First-principles data

1. hafnium tantalum aluminum carbide (HfTa3Al2C2) (No. 156): PET-OMat-S (machine-learned potential) elastic constant C44 123.8 GPa, Poisson's ratio (Hill average) 0.239, longitudinal speed of sound in a polycrystal 5.369 km/s, transverse speed of sound in a polycrystal 3.145 km/s, elastic Debye temperature 420.7 K
2. khatyrkite (Al2Cu), pressurized to 3 GPa: PET-OMAD-S (machine-learned potential) elastic constant C44 33.14 GPa, Poisson's ratio (Hill average) 0.348, longitudinal speed of sound in a polycrystal 6.026 km/s, transverse speed of sound in a polycrystal 2.906 km/s, elastic Debye temperature 403.0 K [measured: Al2Cu (I4/mcm) at ambient pressure: Poisson's ratio 0.34 (4.2 K, ultrasonic pulse-echo), Debye temperature 402 K (single crystal, from elastic constants, pulse-echo-overlap elastic constants at 4.2 K)]